Compound & Symmetry & Case & Theory & Remark & Result & observed \\
\hline
Co$_{3}$Cu$_{4}$Pt & P2/m & - & r²SCAN & - & average volume per atom 12.0 A^3/atom & - \\
C$_{4}$H$_{6}$ & C2/m & (001) in-plane biaxial strain of -2.25% & HISS & - & conduction-band effective mass 0.64 m_e & - \\
AlGa$_{2}$N$_{4}$Sc & Pm & 6 GPa & GGA-PBEsol & doubtful & hole conductivity effective mass (directional harmonic mean) 1.150 m_e & - \\
HfSi$_{3}$Ti$_{2}$ & P-1 & - & HSE12s+SOC & doubtful: it includes the strain energy of another functional's geometry & relative energy vs. C2 ordering -1.806 meV/atom & - \\
Co$_{3}$CuNi$_{3}$ & Cm & - & r²SCAN & - & formation energy per atom 0.04 eV per atom & - \\
MnGe4S5 & I4 & spins alternating (110) planes & GGA-PBEsol & doubtful & energy relative to the FM-initialized state 16.27 meV per Mn atom & - \\
CuLu$_{3}$O$_{6}$ & P-1 & -3% uniaxial deformation along [010] & r²SCAN & - & E$_{strain}$ 11.49 meV/atom; axial stress under uniaxial loading (tensile positive) -9.384 GPa & - \\
AgCMnSc$_{2}$ & P4/mmm & under +0.75% shear between [001] and [110] & revTPSS & - & near-Fermi-level density of states (DOS, window half-width ≈ 0.4 eV) 0.613 states/eV per atom; maximum spin magnetic moment on a single atom 2.734 μ_B; E$_{strain}$ 0.184 meV/atom; τ$_{shear}$ 0.459 GPa & - \\
PuO & R-3m & +1.6% uniaxial strain along [1-100] & r²SCAN & - & maximum spin magnetic moment on a single atom 4.999 μ_B & - \\
Ag$_{3}$F$_{7}$Ge & R3m & - & HSE & - & onset energy of strong light absorption (abs. coeff. 10/μm) 4.373 eV; 589 nm reflectivity 6.589 %; real part of the complex refractive index at 589 nm 1.691; imaginary part of the refractive index at 589 nm 0.000; real part of the complex refractive index at 193 nm 1.647; imaginary part of the refractive index at 193 nm 0.474 & - \\
Ge2Bi2S2Te3 & R3m & +1.6% biaxial strain in the (0001) plane, other dimensions held & HSE & - & computed E$_{gap}$ 0.86 eV & - \\
Ti2CoNiGe2 & Pmc21 & - & r2SCAN+rVV10 & - & near-Fermi-level density of states (DOS, window half-width ≈ 0.4 eV) 0.672 states/eV per atom & - \\
CoPtY$_{2}$ & P4/mmm & - & GGA-PBEsol & - & B$_{0}$ 106 GPa & - \\
AlGaInSb$_{3}$ & Cm & - & SevenNet-0 (machine-learned potential) & - & minimum optical phonon frequency ω$_{min}$ at the Γ point (imaginary modes negative) 48.81 cm-1 & - \\
NO$_{2}$SrTa & P4mm & - & GGA-PBEsol & - & average volume per atom 13.3 A^3/atom & - \\
C$_{3}$Mo$_{2}$Ta$_{4}$ & P3m1 & lattice parameters set to Ta$_{4}$Cr$_{2}$C$_{3}$ values & HISS+SOC & - & near-Fermi-level density of states (DOS, window half-width ≈ 0.2 eV) 0.215 states/eV per atom & - \\
GePtSiTi & P4mm & - & MACE-MPA-0 (machine-learned potential) & - & stiffness matrix element C44 63.92 GPa; polycrystalline Poisson's ratio ν (Hill average) 0.342 & - \\
FN$_{2}$Na$_{2}$ & C2/m & - & PET-MAD-S 1.6 (machine-learned potential) & - & average volume per atom 12.5 A^3/atom & - \\
Ag$_{4}$In$_{4}$S$_{3}$Se$_{5}$ & P1 & (001) in-plane biaxial strain of +2% & sX-LDA & - & computed E$_{gap}$ 1.07 eV & - \\
RuCo2PtRh2Al6 & Pmm2 & - & HSE & - & average volume per atom 12.6 A^3/atom & - \\
TaTi & Pmmn & - & HISS+SOC & - & computed E$_{gap}$ 0.00 eV & - \\
Cu2Te2Se & C2/m & on the lattice of Ag2Te2Se & HSE & - & near-Fermi-level density of states (DOS, window half-width ≈ 0.2 eV) 0.537 states/eV per atom & - \\
Ni$_{8}$W & I4/mmm & - & GGA-PBEsol & - & minimum optical phonon frequency ω$_{min}$ at the Γ point (imaginary modes negative) 151.8 cm-1 & - \\
NbOs3 & Pm-3m & - & HSE & - & average volume per atom 14.7 A^3/atom & - \\
IrCoRhAl4 & Amm2 & - & BEEF-vdW & - & average volume per atom 14.5 A^3/atom & - \\
AgAlCuNi & Pmmm & (001) in-plane biaxial strain of +3% & HSE & - & computed E$_{gap}$ 0.00 eV & - \\
Hg6S5Te & R3 & - & PET-OMat-S (machine-learned potential) & - & formation energy per atom -0.12 eV per atom & - \\
MgV2O2F8 & C2/m & +1% biaxial strain in the (001) plane & HSE06+D3 & - & first-shell O bond distance (max.) 1.544 Å; lattice strain perpendicular to the (001) planes -0.710 % & - \\
GaHfNi & P-62m & +3% uniaxial deformation along [0001] & MACE-MPA-0 (machine-learned potential) & - & average volume per atom 15.6 A^3/atom & - \\
ClPTa & Cm & (001) in-plane biaxial strain of -2% & r2SCAN+D3(BJ) & - & first-shell Ta bond distance (max.) 2.633 Å; lattice strain perpendicular to the (001) planes 2.581 % & - \\
AuSnSr$_{2}$ & Amm2 & - & GGA-PBEsol & - & computed E$_{gap}$ 0.00 eV & - \\
orthorhombic AgCNS & - & -2% uniaxial deformation along [001] & r²SCAN & - & cell parameter a 6.986 Å; b lattice parameter 11.29 Å; c 4.025 Å; density 3.473 g/cm³; mean nearest-neighbour distance 1.539 Å; shortest C–neighbor distance in the first coordination shell 1.172 Å & AgCNS (Pnnm): a = 7.043, b = 11.219, c = 4.083 Å (diffraction, on the paper's own axes); unstrained AgCNS (C2/c): density = 4 g/cm³ \\